- ZrPCl (space group P3m1), +1.2% biaxial strain in the (0001) plane: PBE+D3(BJ) unit-cell edge length a 3.700 Å, cell parameter along the c axis 5.868 Å, mass density 3.764 g cm⁻³, mean nearest-neighbour distance 2.580 Å, smallest first-neighbour distance of chlorine 2.723 Å, longest center-to-vertex distance in the Cl coordination polyhedron 2.723 Å
- AlTiBi₂O₆ (space group R3): SevenNet-l3i5 (machine-learned potential) volume per atom 11.9 A^3/atom
- bismuth monotelluride (BiTe) (space group Fm3̄m): GFN1-xTB (tight binding) volume per atom 30.5 A^3/atom [experiment: volume = 33.85 Å³/atom (diffraction)]
- Nb₂ZrHfO₈ (space group P422): SevenNet-l3i5 (machine-learned potential) lowest ω_opt(Γ) (< 0 if imaginary) 63.34 cm^-1